First-principles data

Task: estimate the HSE06 result for Ni5Sn (R32) (spins alternating (10-10) planes).
Answer: average volume per atom 12.4 Å^3/atom

Task: estimate the HISS result for Ti5Mo4Ni (P4/mmm).
Answer: average volume per atom 15.1 Å^3/atom

Q: What does rev-vdW-DF2 give for ordered GaTe0.5Se0.5 (P-3m1)?
A: The average volume per atom is 27.8 Å^3/atom.

Q: What does PBEsol give for InSbTe4 (P-1)?
A: The average volume per atom is 30.0 Å^3/atom.

Q: What does MACE-MPA-0 (machine-learned potential) give for ordered In0.75Al0.25P (R-3m) (at a pressure of 6 GPa)?
A: The average volume per atom is 18.7 Å^3/atom.

Experiment gives C6H8O5 (P2/c) at ambient pressure a volume of 8.54 Å³/atom (203 K, diffraction).
Q: What does r2SCAN+D3(BJ) give for C6H8O5 (P2/c) (at 2 GPa)?
A: The average volume per atom is 7.5 Å^3/atom.

Experiment gives TiB2 (P6/mmm) a volume of 8.59 Å³/atom (diffraction).
Task: estimate the PBEsol result for hexagonal titanium diboride.
Answer: average volume per atom 8.4 Å^3/atom

Q: What does SevenNet-0 (machine-learned potential) give for Ni12AlSi3 (P4/mmm)?
A: The average volume per atom is 10.8 Å^3/atom.

Q: What does PET-OMat-S (machine-learned potential) give for NiFe3O6 (Cmmm) (-3% uniaxial strain along [001])?
A: The average volume per atom is 10.7 Å^3/atom.

Task: estimate the PBEsol result for CdPb3SSe3 (Imm2) (Imm2 ordering, 50% unlike pairs).
Answer: average volume per atom 27.0 Å^3/atom

Task: estimate the LDA result for BaZnAlGa2 (Imm2).
Answer: average volume per atom 20.8 Å^3/atom

Q: What does r2SCAN give for NiAgAs (F-43m)?
A: The average volume per atom is 16.3 Å^3/atom.

Q: What does HSE06 give for CaAgTeF (P4/nmm)?
A: The average volume per atom is 21.0 Å^3/atom.

Q: What does Stillinger-Weber (force field) give for Cd5SSeTe3 (R3m) (R3m ordering, 29% unlike pairs)?
A: The average volume per atom is 30.7 Å^3/atom.

Task: estimate the EAM (force field) result for Ni3CuAl2 (P3m1) (under biaxial strain of +2.4% in the (11-20) plane) (remark: doubtful: it relaxed to a cell whose proportions differ from the given one's by over 8%).
Answer: average volume per atom 13.2 Å^3/atom

Task: estimate the r2SCAN result for Sc2Zn5In (Amm2).
Answer: average volume per atom 17.2 Å^3/atom

Q: What does r2SCAN give for TaCu3 (Fm-3m)?
A: The average volume per atom is 13.0 Å^3/atom.

Q: What does r2SCAN give for InGa3As2Sb2 (Pmm2)?
A: The average volume per atom is 27.2 Å^3/atom.

Q: What does PET-MAD-S 1.6+D3(BJ) (machine-learned potential) give for GeSbSe (C2/m)?
A: The average volume per atom is 27.9 Å^3/atom.

Q: What does vdW-DF3-opt2 give for HfMoSe4 (P-3m1)?
A: The average volume per atom is 22.1 Å^3/atom.

Q: What does revPBE0 give for Hg3Zn5S6Te2 (P3m1)?
A: The average volume per atom is 24.8 Å^3/atom.

As measured, unstrained CeCo3B2 (P6/mmm) has a volume of 11.23 Å³/atom (diffraction).
Task: estimate the GAM result for CeCo3B2 (P6/mmm) (under biaxial strain of +1% in the (0001) plane).
Answer: average volume per atom 10.9 Å^3/atom

Task: estimate the SCAN+rVV10 result for WMo2Se4Te2 (P-6m2).
Answer: average volume per atom 22.8 Å^3/atom

Task: estimate the r2SCAN result for BaLaTi2S5 (P4/mmm).
Answer: average volume per atom 22.1 Å^3/atom